Crystal  Space group  System  Functional  Remark  Result  observed
VMo2CrO6  R3, no. 146  -  rMS-RPBEl  -  cell volume per atom 10 Å3/atom  -
Cs3AuO  P6_3/mmc, no. 194  -  SevenNet-0+D3(BJ) (machine-learned potential)  -  cell volume per atom 37 Å3/atom  volume = 37.49 Å³/atom (diffraction)
PtRh5  P-62m, no. 189  -  DFT-HSE06  doubtful: it includes the strain energy of another functional's geometry  ΔEf 0.1 eV atom⁻¹  -
MgHgTe2  P-4m2, no. 115  biaxial ε∥ = +1%, (001) plane  vdW-DF3-opt1  -  cell volume per atom 34 Å3/atom  -
defect chalcopyrite MnGa2S4  -  biaxial ε∥ = -3%, (001) plane  DD-r²SCANH  -  computed electronic band gap 3.5 eV  unstrained MnGa2S4 (I-4): band gap = 3.47 eV (single crystal, in the basal plane, spectroscopic ellipsometry)
Y6AsPSe4  C2/m  -  HSE12s  -  cell volume per atom 24 Å3/atom  -
MgPb2HgTe4  P2/m  -  DFT-r2SCAN  -  arithmetic mean of the Voigt and Reuss shear moduli 15.70 GPa; E_Hill 42.23 GPa; Hill-averaged Poisson ratio 0.345; vL (polycrystal) 2.939 km/s; transverse elastic wave velocity in the polycrystal 1.431 km/s; elastic Debye temperature θD 152.2 K  -
NaInS2  P-3m1, no. 164  -  RPA@r²SCAN  -  ΔEf -1.2 eV atom⁻¹  -
Ca2RhCuGa  Imm2, no. 44  at a pressure of 1 GPa  DFT-PBEsol  -  lowest optical-branch frequency at the BZ center (negative for an imaginary mode) 103.2 cm⁻¹  -
Li2CdSnS3Se  Cm  -  PET-MAD-S 1.6 (machine-learned potential)  -  arithmetic mean of the Voigt and Reuss shear moduli 17.70 GPa; E_Hill 46.26 GPa; Hill-averaged Poisson ratio 0.307; vL (polycrystal) 4.136 km/s; transverse elastic wave velocity in the polycrystal 2.183 km/s; elastic Debye temperature θD 253.8 K  -
Sr2PbO4  Pbam  -  DFT-PBEsol  -  cell volume per atom 15 Å3/atom  volume = 15.47 Å³/atom (diffraction)
SnB2TiS6  R-3, no. 148  -  DFT-HSE06  -  computed electronic band gap 1.0 eV  -
Na2MgGeTe4  I-42m, no. 121  -  HISS  -  electron effective mass m* 0.30 m0  -
CoIn4  Pm-3m, no. 221  -  PET-OMat-S (machine-learned potential)  -  arithmetic mean of the Voigt and Reuss shear moduli 21.20 GPa; E_Hill 56.01 GPa; c11 128.6 GPa; c12 13.85 GPa; c44 9.24 GPa; Hill-averaged Poisson ratio 0.321  -
Mo3W3Pt2  C2, no. 5  -  r²SCAN+SOC  -  computed electronic band gap 0.0 eV  -
WTaRu6  P-6m2, no. 187  -  DFT (LDA)  -  near-Fermi-level density of states (DOS, window half-width ≈ 0.2 eV) 1.301 states/eV per atom  -
Hf3Rh  Fm-3m  on the lattice of Nb3Rh  DFT-PBEsol  without LO-TO splitting  highest Γ-point phonon frequency 179 cm⁻¹  -
Y2AlInI8  P-1  -  DFT-HSE06  doubtful: it includes the strain energy of another functional's geometry  mixing energy relative to YAlI4 and YInI4 in the C2/m structure 2.840 meV atom⁻¹  -
Hf2Ti2P  P-3m1  -  DFT-HSE06  -  bulk modulus K 117 GPa  -
Hg3CdS2Se2  Cmm2, no. 35  -  WC  doubtful: it includes the strain energy of another functional's geometry  ΔEf -0.3 eV atom⁻¹  -
AlInS2  R-3m, no. 166  -  optB88-vdW  without LO-TO splitting  highest Γ-point phonon frequency 382 cm⁻¹  -
Al3B2Sb5  Imm2, no. 44  -  PET-OMat-S (machine-learned potential)  -  cell volume per atom 25 Å3/atom  -
SrCa3Sb8  Cm, no. 8  -  DFT-r2SCAN  -  bulk modulus K 35 GPa  -
TaV2SiC4  P3m1  -  DFT-r2SCAN  without LO-TO splitting  highest Γ-point phonon frequency 746 cm⁻¹  -